DFT results

[DFT-r2SCAN] Li2 O6 Te1 Zr1 [R3]: volume = 10.7 Å³ per atom [experimental value: volume 10.69 Å³/atom (diffraction)]
[DFT-r2SCAN] MgCr2V2S8 [Imm2], at 300 K: lattice thermal conductivity (a) = 1.8 W/(m K), lattice thermal conductivity (b) = 1.5 W/(m K), lattice thermal conductivity (c) = 1.4 W/(m K)